DFT results

When Cs2MoTcCl9 in R3m is calculated with r2SCAN+U, the ρ is 3.12 g/cm3.
We ran r²SCAN on TbAgIn in No. 194 and found that its rigidity modulus is 33.1 GPa and its elastic modulus (E) is 85.7 GPa.
When Mg3CdS4 in No. 6 is calculated with HSEsol, the calculated band-gap energy is 3.63 eV.
We ran r²SCAN on ScMgPt2 in P4/mmm and found that its formation energy from the elements is -1.14 eV/atom.
We ran r²SCAN on RbAuF2 in Pa-3 and found that its ρ is 5.91 g/cm3, its energy above the convex hull of competing phases is 130 meV/atom and its atomisation energy per atom is 3.29 eV/atom.
When Rb3Pd8Tl4 in R-3m (no spin) is calculated with r²SCAN, the V/N is 31.6 A^3/atom.
When Ce3Np2O10 in No. 166 is calculated with r2SCAN, from the elastic constants, the longitudinal elastic wave velocity of the polycrystalline aggregate is 5.84 km s⁻¹, the polycrystalline transverse sound velocity is 2.91 km s⁻¹ and the θ_D from the elastic constants C_ij is 400 K.
When BaP2N4 in No. 162 is calculated with r²SCAN, the ρ is 4.58 g/cm3, the energy above the convex hull of competing phases is 7 meV/atom and the atomisation energy per atom is 5.03 eV/atom.
When Zn3MoN4 in No. 31 is calculated with r2SCAN+rVV10, the V/N is 12.0 A^3/atom. Measurements on Zn3MoN4 (Pmn21) find a volume of 12.33 Å³/atom (295 K, diffraction).
When lithium tetrachlorozincate (Li2ZnCl4) in No. 227 is calculated with GGA-PBE, the bulk modulus B is 32 GPa.
When KFeTi3O8 in Cm is calculated with r2SCAN+U, the magnetic moment per atom is 0.00 μB per atom.
We ran r²SCAN on gold (Au) in No. 225 and found that its V/N is 17.5 A^3/atom. In experiments on it, the volume is 16.88 Å³/atom (293 K, diffraction).
We ran DD-RSH-CAM with spin-orbit coupling on Na5AuAs2 in R-3m and found that its calculated band-gap energy is 1.08 eV.
When Fe3F8 in No. 38 is calculated with r2SCAN+U, the ρ is 3.39 g/cm3, the energy above the convex hull of competing phases is 55 meV/atom and the N(E_F) is 0.17 per eV per atom.
We ran r²SCAN on NaMnO2 in I41/amd and found that its largest altermagnetic splitting between spin-up and spin-down bands is 0.23 eV, its average altermagnetic spin splitting is 0.074 eV and its stabilization energy of the best altermagnetic state over the best non-altermagnetic state is 0.1 meV per magnetic atom.
When AgLaOS in P4/nmm is calculated with GGA-PBE, the ρ is 6.43 g/cm3, the energy above the convex hull of competing phases is 5 meV/atom and the atomisation energy per atom is 5.23 eV/atom. When it is measured, the density is 6.3 g/cm³ (directly measured, not from X-ray cell, measured density).